Calculated properties

Compound & Symmetry & Method & V/N [Å³ per atom] & experimental value \\
\hline
CdSbSe2Cl & C2/m & r2SCAN+rVV10 & 26.2 & - \\
VMg3O4 & P2/c & r2SCAN+U & 9.5 & - \\
BiY3S6 & P21/m & r²SCAN & 22.5 & - \\
Y8CN3 & R-3m & rev-vdW-DF2 & 21.0 & - \\
Cu3SiO4 & I-42m & r2SCAN+U & 11.1 & - \\
half-Heusler SnAuSc & - & r2SCAN+rVV10 & 22.2 & volume = 22.04 Å³/atom (diffraction) \\
Sr2ZnGeSi2 & Pmm2 & r2SCAN+rVV10 & 23.3 & - \\
TbNiIn2 & Cmcm & r2SCAN+rVV10 & 20.3 & - \\